Computed values

Cd$_2$MgZnTe$_4$ (#40) / PET-OMat-S (machine-learned potential) / speed of sound (shear waves, polycrystal): 1.698 km s⁻¹ / Debye temperature from elastic constants: 174.6 K
InAlPAs (#25) / PBEsol / speed of sound (shear waves, polycrystal): 2.855 km s⁻¹ / Debye temperature from elastic constants: 328.4 K
Ga$_3$PAs$_2$ (#156), lattice fixed to that of In$_3$PAs$_2$ / PBEsol (remark: doubtful: the k-mesh, or the interpolation on it, may be too coarse) / speed of sound (shear waves, polycrystal): 2.750 km s⁻¹ / Debye temperature from elastic constants: 295.2 K
aluminum nitride (AlN) (#194) / PBE+D3(BJ) / speed of sound (shear waves, polycrystal): 6.954 km s⁻¹ / Debye temperature from elastic constants: 1124 K; vs observed: AlN (hexagonal, P63mc): Debye temperature = 950 K (from elastic constants, from polycrystalline elastic constants); AlN (wurtzite, P63mc): transverse speed of sound = 6333 m/s
TaW (#74) / PBE / speed of sound (shear waves, polycrystal): 2.251 km s⁻¹ / Debye temperature from elastic constants: 292.0 K
InGaAlP$_3$ (#156) / PBEsol / speed of sound (shear waves, polycrystal): 3.308 km s⁻¹ / Debye temperature from elastic constants: 391.7 K
Hf$_3$Zn (#25) / PBEsol / speed of sound (shear waves, polycrystal): 1.773 km s⁻¹ / Debye temperature from elastic constants: 219.5 K
gallium nitride (GaN) (#194) / LDA / speed of sound (shear waves, polycrystal): 3.861 km s⁻¹ / Debye temperature from elastic constants: 575.2 K; vs observed: GaN (P63mc): transverse speed of sound = 4.444 km/s (single crystal, average of measured single-crystal elastic constants), Debye temperature = 592 K (calorimetric, T→0 limit from published cryogenic heat capacities)
CuCl (Fm-3m) / PBEsol / speed of sound (shear waves, polycrystal): 1.394 km s⁻¹ / Debye temperature from elastic constants: 188.7 K; vs observed: CuCl (sphalerite, F-43m): Debye temperature = 240 K (300 K); CuCl (zincblende, F-43m): transverse speed of sound = 1.456 km/s (Hill average from single-crystal stiffnesses, ultrasonic pulse)
TiZrGe (#63) / r2SCAN / speed of sound (shear waves, polycrystal): 3.286 km s⁻¹ / Debye temperature from elastic constants: 412.5 K
PbMg$_3$S$_2$Se$_2$ (#65) / PBEsol / speed of sound (shear waves, polycrystal): 2.752 km s⁻¹ / Debye temperature from elastic constants: 329.4 K
B5P3As2 (R3m) / PBEsol / speed of sound (shear waves, polycrystal): 6.073 km s⁻¹ / Debye temperature from elastic constants: 858.1 K
Ag$_2$InAlSe$_4$ (#40) / MACE-MPA-0 (machine-learned potential) / speed of sound (shear waves, polycrystal): 1.504 km s⁻¹ / Debye temperature from elastic constants: 168.0 K
TaNbN2 (Imm2) / PBE / speed of sound (shear waves, polycrystal): 4.606 km s⁻¹ / Debye temperature from elastic constants: 682.2 K
Ga$_2$BP$_3$ (#156) / r2SCAN / speed of sound (shear waves, polycrystal): 4.184 km s⁻¹ / Debye temperature from elastic constants: 530.6 K
B$_6$N$_5$P (#8) / r2SCAN / speed of sound (shear waves, polycrystal): 9.514 km s⁻¹ / Debye temperature from elastic constants: 1638 K
cadmium telluride (CdTe) (#194) / LDA / speed of sound (shear waves, polycrystal): 1.429 km s⁻¹ / Debye temperature from elastic constants: 160.9 K; vs observed: CdTe (cubic, F-43m): Debye temperature = 160 K; CdTe (zincblende, F-43m): transverse speed of sound = 1.7 km/s (300 K)
Li2PbIn (I4/mmm) / PET-MAD-S 1.6 (machine-learned potential) / speed of sound (shear waves, polycrystal): 1.486 km s⁻¹ / Debye temperature from elastic constants: 180.1 K
Ga$_4$P$_3$Sb (#38) / LDA / speed of sound (shear waves, polycrystal): 3.139 km s⁻¹ / Debye temperature from elastic constants: 371.2 K
CSi$_2$O$_6$ (#5) / PBEsol / speed of sound (shear waves, polycrystal): 4.598 km s⁻¹ / Debye temperature from elastic constants: 692.5 K
SnGe (#194) / r2SCAN / speed of sound (shear waves, polycrystal): 1.768 km s⁻¹ / Debye temperature from elastic constants: 204.8 K
magnesium gallate (MgGa$_2$O$_4$) (#160) / PBE / speed of sound (shear waves, polycrystal): 3.926 km s⁻¹ / Debye temperature from elastic constants: 592.6 K
Ba2TiRuO6 (P4/mmm) / PBE / speed of sound (shear waves, polycrystal): 3.738 km s⁻¹ / Debye temperature from elastic constants: 525.8 K
GaBP2 (R3m) / PBEsol / speed of sound (shear waves, polycrystal): 4.620 km s⁻¹ / Debye temperature from elastic constants: 607.9 K